Formula	Symmetry	System	lab value	Functional	Computed bandgap energy [eV]
ordered Mg0.375Zn0.625O	P3m1	-	-	PW91	1.38
ZnSiO3 (zinc metasilicate)	Ibam	+3% (001) biaxial strain, out-of-plane dimension fixed	-	HSE06@PBE	5.16
GaInY2O6	P-6m2	-	-	PBE0@PBE	4.66
α-NaFeO2-type potassium bismuth sulfide	-	-	band gap 1.55 eV (powder, diffuse reflectance)	PW91	1.40
Zn2SSe	P3m1	-	-	LDA	1.28
Ru2BiAsO6	R3	under 12 GPa pressure	-	r2SCAN	0.00
AlIn2BSb4	Cm	-	-	PBEsol+D3(BJ)	0.00
SnHfO4	Cmmm	-	-	GW (G0W0@PBE)	3.72
Au2Se2Te	-	ultrathin sheet	-	PBEsol	0.00
TiO2	Pnma	+2.25% shear strain between [100] and [001]	unstrained TiO2 (phase not stated): band gap 3.2 eV (pure)	HSE06	4.74
LaTiTaNbO8	P2	-	-	HSE06	2.14
MoTiCaO6	P312	-	-	B3LYP	4.32
SiGeC14	Imm2	-	-	PBEsol+D3(BJ)	1.43
CaCr4S8	R-3m	spins alternating (10-10) planes	-	PBE	0.00
NbTaCN	P-6m2	-	-	LDA	0.00
BaSnF6 (barium hexafluorostannate)	R-3	-	-	PBEsol+D3	5.53